Calculated properties

In$_2$GaAlN$_4$ [P3m1] (P3m1 atomic arrangement with 20% mixed pairs) was studied in GFN1-xTB (tight binding), where its average volume per atom equals 14.9 Å3/atom.
Within rev-vdW-DF2, NbMoSe$_4$ [P$\bar{6}$m2] ((0001) biaxial strain, ε = -3.6%) is found to have a density of states within about 0.2 eV of the Fermi energy of 0.545 states/eV per atom, an E(ε) − E(0) of 36.59 meV per atom and a direction-averaged in-plane stress σ$_{ip}$ (positive for tension) of -7.969 GPa.
TiSiC2 [P3m1] (+1.5% biaxial strain in the (0001) plane) was studied in MACE-MPA-0+D3(BJ) (machine-learned potential), where its average volume per atom equals 11.5 Å3/atom.
Within LDA, TiSi$_3$O$_8$ [R$\bar{3}$m] ((11$\bar{2}$0) biaxial strain, ε = -0.75%) (remark: doubtful) is found to have a conduction-band effective mass of 3.71 m_0.
HfN [Fm$\bar{3}$m] (in the TiN lattice) was studied in PBEsol, where its elastic stiffness constant C$_{44}$ equals 150.9 GPa, its Poisson's ratio (Hill) equals 0.310, its longitudinal sound speed in the polycrystalline material equals 7.654 km s⁻¹, its polycrystalline shear wave velocity equals 4.018 km s⁻¹ and its Debye temperature from elastic constants equals 636.1 K. Experimentally, unstrained HfN (B1, Fm-3m) has a Debye temperature of 421 K (calorimetric, computed per mole of metal atoms only, low-temperature specific heat). Experimentally, unstrained HfN (cubic, Fm-3m) has a Poisson's ratio of 0.25.
Ni$_2$Ti$_2$As$_3$F$_3$ [R3] was studied in SCAN, where its density of states within about 0.2 eV of the Fermi energy equals 0.658 states/eV per atom.
Within PBEsol, wurtzite GeC (input structure: wurtzite (B4)) is found to have a calculated minimum direct band gap of 2.887 eV.
Ba$_2$FeNbO$_6$ [P4/mmm] (nonmagnetic calculation) was studied in PBEsol (remark: doubtful), where its density of states within about 0.4 eV of the Fermi energy equals 0.554 states/eV per atom.
Within HSE06@PBE, diaspore (HAlO$_2$) [Pnma] is found to have a calculated minimum direct band gap of 7.876 eV.
Within PET-OMAD-S+D3(BJ) (machine-learned potential), BaSrTi$_2$O$_6$ [Pmm2] (under 3 GPa pressure) is found to have an average volume per atom of 11.7 Å3/atom.
Within PBEsol, BaPSe3 [P21/c] is found to have a calculated minimum direct band gap of 2.119 eV.
Cu$_2$WO$_4$ [Fd$\bar{3}$m] was studied in PBEsol, where its average volume per atom equals 11.3 Å3/atom. In experiments on Cu2WO4 (P1), the volume is 12.58 Å³/atom (diffraction).
CdInTeSe [P4/mmm] (+1.5% uniaxial strain along [110]) was studied in PBE+D4, where its average volume per atom equals 26.5 Å3/atom.
Within HSE06, TiO$_2$ [Fd$\bar{3}$m] (-2.4% axial strain in the [001] direction) is found to have a calculated bandgap of 4.73 eV. Experimentally, unstrained TiO2 (phase not stated) has a band gap of 3.05 eV (above 800 K).
Within r2SCAN, wurtzite GaSb [P6$_3$mc] is found to have a compression modulus of 54 GPa. Experimentally, GaSb (F-43m) has a bulk modulus of 56.5 GPa.
LiPF$_6$ [R$\bar{3}$] ((0001) biaxial strain, ε = +3%) was studied in PBE, where its frequency of the lowest Γ-point optical mode (negative values denote imaginary frequencies) equals 34.30 1/cm, its average electronic part of the relative permittivity equals 1.820, its directionally averaged long-wavelength refractive index equals 1.349 and its extraordinary minus ordinary refractive index equals 0.000.